Calculated properties

| formula | space group | theory | result | measured |
|---|---|---|---|---|
| CuS | P6_3mc | r²SCAN | Vzz(Cu) -2.30 ×10²¹ V/m²; Cu-site field-gradient asymmetry parameter 0.00; size of the Cu NMR quadrupolar coupling CQ 12.2 MHz; highest nuclear quadrupole resonance frequency of copper 6.11 MHz; Vzz(S) -2.93 ×10²¹ V/m²; S-site field-gradient asymmetry parameter 0.00 | CuS (Cmcm): NQR frequency = 14.88 MHz (for Cu, for ⁶³Cu, at the site with the higher frequency, at 4.2 K, by nuclear quadrupole resonance, on a powder) |
| Li8Mn2Fe2O11 | P1 | r2SCAN+U shifted to the HSE06 gap | zero-frequency electronic refractive index 2.07; electronic contribution to the dielectric constant 4.30; refractive index at 589 nm 2.19; birefringence in the long-wavelength limit 0.128; Δn at 589 nm 0.185; direct absorption edge (α = 1 μm⁻¹) 2.59 eV | - |